Q: What does LDA give for a neutral Mo monovacancy in HfTiMoPd (P4mm, tetragonal) (32-atom simulation cell)?
A: The density of states within about 0.4 eV of the Fermi energy is 0.789 states/eV per atom.

Task: estimate the r²SCAN+SOC result for a neutral Al monovacancy (site 2 of 4) in YZr<sub>3</sub>Al<sub>8</sub> (P3m1, trigonal) (36-atom cell, μ<sub>i</sub> = μ<sub>i</sub>(pure element)).
Answer: formation enthalpy 2.61 eV

Q: What does rev-vdW-DF2 give for Ba<sub>3</sub>Pt<sub>7</sub>Ga<sub>2</sub> (C2/m, monoclinic)?
A: The density of states within about 0.4 eV of the Fermi energy is 0.390 states/eV per atom.

Q: What does r²SCAN+SOC give for a neutral Ta monovacancy (8-fold site) in Ta<sub>3</sub>W<sub>4</sub> (I4/mmm, tetragonal) (35-atom simulation cell)?
A: The density of states within about 0.4 eV of the Fermi energy is 0.688 states/eV per atom.

Task: estimate the GGA-PBEsol result for a (001) surface slab of Ni<sub>2</sub>AuCu<sub>8</sub> (around 11 Å in thickness, indices relative to the ordered structure's axes).
Answer: electron work function 4.56 eV

Task: estimate the MS-B86bl result for Te substituting for Br in CuH<sub>6</sub>N<sub>2</sub>Br (C2/c, monoclinic) (x_Te = 25%).
Answer: M<sub>tot</sub> per cell 0.999 Bohr magnetons and largest local magnetic moment (spin contribution) 0.235 Bohr magnetons

Q: What does r²SCAN give for a neutral Rb monovacancy in ordered RbMg<sub>0.5</sub>Zn<sub>0.5</sub>F<sub>3</sub> (P4/mmm, tetragonal) (30-atom cell, μ<sub>i</sub> = μ<sub>i</sub>(pure element))?
A: The formation enthalpy is 6.89 eV.

Q: What does DD-RSH-CAM give for KAuC2 (P42/mmc)?
A: The calculated bandgap is 4.28 eV.

Q: What does LDA give for an AlB2-type CrB<sub>2</sub>(10-11) slab (9.6 Å thin film)?
A: The electron work function is 5.38 eV.
When CrB2 (hexagonal, P6/mmm) is measured, the work function is 3.4 eV.

Q: What does r²SCAN give for a neutral Y monovacancy (3-fold site) in Y<sub>5</sub>Pd<sub>2</sub>Ag (Fmmm, orthorhombic) (32-atom simulation cell)?
A: The mean outward NN displacement Δr around the defect is 0.093 Å and the largest displacement of a host atom is 0.635 Å.

Q: What does HSE give for D1a TiCu<sub>4</sub>?
A: The density of states within about 0.4 eV of the Fermi energy is 0.394 states/eV per atom.

Task: estimate the HSE result for a Ga<sub>2</sub>O<sub>3</sub>(100) slab (Pbcn, orthorhombic) (7.4 Å thin film).
Answer: E<sub>vac</sub> − E<sub>CBM</sub> 3.29 eV
Measurements on Ga2O3 (C2/m) find an electron affinity of 4 eV (single crystal, (100) face, photoemission spectroscopy).

Q: What does LDA give for a neutral Cs monovacancy (7-fold site) in Cs<sub>2</sub>AgCl (Cmcm, orthorhombic) (40-atom cell, μ<sub>i</sub> = μ<sub>i</sub>(pure element)) (remark: doubtful: it includes the strain energy of another functional's geometry)?
A: The formation enthalpy is 1.68 eV.

Q: What does HSE give for a neutral N interstitial in In3Ga2N5 (Cm) (30-atom cell) (remark: doubtful: the moment doesn't fit the electron count, so bands are partly filled on this k-mesh)?
A: The calculated largest energy gap near the Fermi level is 0.552 eV, the calculated gap between the highest occupied and lowest unoccupied levels is 0.000 eV, the M<sub>tot</sub> per cell is 1.5 Bohr magnetons and the largest local magnetic moment (spin contribution) is 0.483 Bohr magnetons.

Task: estimate the GGA-PBEsol result for Ga<sub>2</sub>Te<sub>5</sub> (I4/m, tetragonal).
Answer: E<sub>form</sub> -0.22 eV/atom

Task: estimate the r²SCAN result for a neutral Ti monovacancy in TiMoCo<sub>6</sub> (P4/mmm, tetragonal) (32-atom simulation cell).
Answer: density of states within about 0.4 eV of the Fermi energy 0.766 states/eV per atom, DOS spin polarization near E<sub>F</sub> -60.48 %, M<sub>tot</sub> per cell 18.5 Bohr magnetons and largest local magnetic moment (spin contribution) 1.537 Bohr magnetons